## rhombohedral Li2TaNbO6 (lithium tantalum niobium oxide) (R-3)
CHGNet 0.3.0 (machine-learned potential) results
Voigt–Reuss–Hill shear modulus: 77.02 GPa
modulus of elasticity (Hill average): 192.0 GPa
C11: 220.8 GPa
C12: 54.83 GPa
C13: 91.80 GPa
C33: 219.7 GPa

## chalcopyrite CuGaTe2 (I-42d)
PET-MAD-S 1.6 (machine-learned potential) results
Voigt–Reuss–Hill shear modulus: 24.20 GPa
modulus of elasticity (Hill average): 62.77 GPa
C11: 71.12 GPa
C12: 41.97 GPa
C13: 41.59 GPa
C33: 70.82 GPa
measured: Young's modulus 60.4 GPa (chalcopyrite, ultrasound)

## trigonal Pb2Si4C3Ge3 (P3m1)
PET-OMAD-S (machine-learned potential) results
Voigt–Reuss–Hill shear modulus: 48.53 GPa
modulus of elasticity (Hill average): 123.5 GPa
C11: 152.2 GPa
C12: 60.85 GPa
C13: 45.22 GPa
C33: 211.2 GPa

## tetragonal intermetallic MnNiCo2 (P4mm)
MEAM (force field) results
Voigt–Reuss–Hill shear modulus: 74.52 GPa
modulus of elasticity (Hill average): 197.3 GPa

## hexagonal CsZnBr3 (cesium zinc bromide) (P63/mmc)
PET-OMat-S (machine-learned potential) results
Voigt–Reuss–Hill shear modulus: 4.00 GPa
modulus of elasticity (Hill average): 10.76 GPa
C11: 18.62 GPa
C12: 7.60 GPa
C13: 4.23 GPa
C33: 36.89 GPa

## monoclinic TaNb2SbO10 (Pm)
MACE-MPA-0 (machine-learned potential) results
Voigt–Reuss–Hill shear modulus: 61.56 GPa
modulus of elasticity (Hill average): 163.8 GPa
Voigt-Reuss-Hill Poisson ratio ν_VRH: 0.331
polycrystalline longitudinal sound velocity: 6.760 km s⁻¹
speed of sound (shear waves, polycrystal): 3.401 km s⁻¹
elastic Debye temperature θ_D: 466.1 K

## monoclinic InGaAl8Sb10 (indium gallium aluminum antimonide) (Cm)
PET-MAD-S 1.6 (machine-learned potential) results
Voigt–Reuss–Hill shear modulus: 25.82 GPa
modulus of elasticity (Hill average): 66.06 GPa
Voigt-Reuss-Hill Poisson ratio ν_VRH: 0.279
calculated Vickers hardness (empirical relation): 3.899 GPa
polycrystalline longitudinal sound velocity: 4.337 km s⁻¹
speed of sound (shear waves, polycrystal): 2.401 km s⁻¹

## CeCo2GeSi (I4mm)
MACE-MPA-0 (machine-learned potential) results
Voigt–Reuss–Hill shear modulus: 65.68 GPa
modulus of elasticity (Hill average): 166.6 GPa
C11: 194.4 GPa
C12: 70.44 GPa
C13: 91.01 GPa
C33: 183.4 GPa

## CaF2-type cobalt disilicide
GFN1-xTB (tight binding) results
Voigt–Reuss–Hill shear modulus: 44.51 GPa
modulus of elasticity (Hill average): 123.0 GPa
C11: 218.4 GPa
C12: 151.1 GPa
C44: 53.67 GPa
measured: Young's modulus 160 GPa, C11 225 GPa (single crystal, 298 K, ultrasonic), C12 138 GPa (single crystal, 298 K, ultrasonic), C44 84 GPa (single crystal, 298 K, ultrasonic)

## rhombohedral InGaS2 (indium gallium sulfide) (R3m)
PET-MAD-S 1.6+D3(BJ) (machine-learned potential) results
Voigt–Reuss–Hill shear modulus: 20.43 GPa
modulus of elasticity (Hill average): 51.40 GPa
C11: 95.55 GPa
C12: 31.23 GPa
C13: 13.10 GPa
C33: 43.32 GPa

## hcp gold (P63/mmc)
EAM (force field) results
Voigt–Reuss–Hill shear modulus: 24.67 GPa
modulus of elasticity (Hill average): 70.52 GPa
ΔE vs. FCC: 1.05 meV/atom
measured: Au (Fm-3m): shear modulus 27 GPa (polycrystal, pure, annealed), Young's modulus 79 GPa

## trigonal intermetallic Co9Cu5 (P3m1)
EAM (force field) results
Voigt–Reuss–Hill shear modulus: 61.73 GPa
modulus of elasticity (Hill average): 163.3 GPa
C11: 243.2 GPa
C12: 131.4 GPa
C13: 86.17 GPa
C33: 289.5 GPa

## rhombohedral Cd2SeTe (R3m)
r2SCAN results
Voigt–Reuss–Hill shear modulus: 14.95 GPa
modulus of elasticity (Hill average): 40.43 GPa
C11: 70.02 GPa
C12: 35.32 GPa
C13: 31.56 GPa

## orthorhombic intermetallic Fe3PtNi8 (Pmmm)
MACE-MPA-0 (machine-learned potential) results
Voigt–Reuss–Hill shear modulus: 102.4 GPa
modulus of elasticity (Hill average): 265.0 GPa
Voigt-Reuss-Hill Poisson ratio ν_VRH: 0.294
polycrystalline longitudinal sound velocity: 5.959 km s⁻¹
speed of sound (shear waves, polycrystal): 3.217 km s⁻¹
elastic Debye temperature θ_D: 471.7 K

## rhombohedral ZnTiCS (R3m)
SevenNet-l3i5 (machine-learned potential) results
Voigt–Reuss–Hill shear modulus: 16.13 GPa
modulus of elasticity (Hill average): 44.04 GPa
C11: 97.92 GPa
C12: 57.64 GPa
C13: 33.94 GPa
C33: 64.78 GPa

## trigonal SnSiC2 (P3m1)
MACE-MPA-0 (machine-learned potential) results
Voigt–Reuss–Hill shear modulus: 16.07 GPa
modulus of elasticity (Hill average): 46.08 GPa
C11: 126.9 GPa
C12: 101.3 GPa
C13: 101.0 GPa
C33: 217.9 GPa